Calculated properties

TiSiC2 in P3m1
functional: DFT (PBEsol)
calculated largest spacing between adjacent energy levels near the Fermi level: 0.977 eV
calculated occupied-unoccupied gap: 0.977 eV

ordered Ge0.4Si0.6 in Imm2, No. 44, Sb(Ge) (site 2 of 4), 1 in 12
functional: DFT (PBEsol)
calculated largest spacing between adjacent energy levels near the Fermi level: 0.345 eV
calculated occupied-unoccupied gap: 0.000 eV

Ba2AgSb (110) in Fm-3m, No. 225, 14.8 Å film
functional: PET-MAD-S 1.6 (machine-learned potential)
specific surface energy: 0.50 J/m2

Li6MgF8 in Fm-3m, neutral F vacancy (5-fold site), 30-atom cell
functional: DFT (PBEsol)
calculated largest spacing between adjacent energy levels near the Fermi level: 5.422 eV
calculated occupied-unoccupied gap: 0.865 eV

VSSe in P3m1
functional: LDA (VWN)
electronic density of states near the Fermi level (within about 0.4 eV): 0.771 states/eV per atom
largest local magnetic moment (spin contribution): 0.000 μ_B

ordered CoSi0.5Ge0.5 in P21, No. 4
functional: DFT (PBE)
density ρ: 7.787 g/cm3
mean nearest-neighbour (NN) spacing: 2.339 Å
a-axis lattice constant: 4.528 Å
b-axis length: 4.530 Å
unit cell dimension c: 4.544 Å
angle between the a and c axes of the conventional cell: 90.62 degrees

Fe2CoNi (100) in Pmma, No. 51, 5.3 Å film
functional: DFT (PBEsol)
net magnetic moment μ: 2.00 μB/atom

ordered Sn0.5Ge0.5Se0.75S0.25, two-dimensional (2D) nanosheet
functional: PBE0@PBE
calculated electronic band gap: 1.89 eV

ordered Zr0.5Ti0.5O2 (100) in Pmn21, No. 31, 3.9 Å film
functional: HSE06 hybrid DFT
E_vac − E_CBM: 2.72 eV

Ag3Li2Cd in P-3m1, No. 164
functional: PBE+D3(BJ)
remark: doubtful: it includes the strain energy of another functional's geometry
formation energy from the elements: -0.22 eV/atom

LuTaO4 (lutetium orthotantalate) in Pc, No. 7, (010) face, 5.0 Å film
functional: PET-MAD-S 1.6 (machine-learned potential)
specific surface energy: 0.88 J/m2

TaCuAl10 in P-1, No. 2, C(i)×, 36-atom cell
functional: DFT (PBEsol)
maximum displacement of a host atom from its unrelaxed position: 0.171 Å

MgCd2Zn3O6 in Pm, No. 6
functional: MACE-MPA-0 (machine-learned potential)
remark: doubtful: the cell and its end members may not have kept one structure
excess enthalpy over a mechanical mixture of Pm MgZnO2 and Pm CdZnO2: 42.80 meV atom⁻¹

CaPd3O4 in Pm-3n, No. 223, V(Ca)×, 32-atom cell, from the pure elements
functional: RPBE
remark: doubtful: it includes the strain energy of another functional's geometry
formation enthalpy: 5.99 eV

Ta3Te4S2, two-dimensional (2D) nanosheet
functional: PET-MAD-S 1.6 (machine-learned potential)
remark: doubtful: the cell and its end members may not have kept one structure
mixing energy relative to isostructural TaS2 and TaTe2 sheets: -7.47 meV atom⁻¹

ordered Ga0.5Al0.5As0.75Sb0.25 in R3m, No. 160
functional: DFT (PBE)
a-axis lattice constant: 4.156 Å
unit cell dimension c: 40.69 Å

Sr2Sb2BiP in Imma, No. 74
functional: r2SCAN meta-GGA
average distance from Bi to the nearest atom: 2.858 Å

InGaAlSb3 (100) in Imm2, No. 44, 11.1 Å film
functional: DFT (PBEsol)
ionization energy: 4.59 eV

HfTiO4 in I-4m2
functional: DFT (PBEsol)
a-axis lattice constant: 3.878 Å
unit cell dimension c: 10.03 Å

Li2GeWO6 (11-20) in R-3, No. 148, 7.6 Å film
functional: DFT (PBE)
specific surface energy: 0.98 J/m2

cubic perovskite calcium metastannate in Pm-3m, No. 221
functional: DFT-LDA
calculated electronic band gap: 1.19 eV
experimental value: CaSnO3 (Pnma): band gap = 4.4 eV (powder, diffuse reflectance)

BiSb3Te6 in Cm, No. 8, Sc(Sb) (site 2 of 3), 1 in 9
functional: PBE+D3(BJ)
a-axis lattice constant: 7.423 Å
b-axis length: 4.288 Å
unit cell dimension c: 20.18 Å
mean dopant–neighbour distance over the 6 closest atoms: 2.948 Å
atomic volume change ΔΩ/Ω0: -0.409 %

Cu2SnS3 in Cc, (010) surface, 11.3 Å film
functional: r2SCAN meta-GGA
calculated direct band gap: 0.238 eV

Ti6BSi2 in P-62m, No. 189, B(Si)×, 27-atom cell, from the pure elements
functional: DFT-LDA
remark: doubtful: it includes the strain energy of another functional's geometry
formation enthalpy: 2.08 eV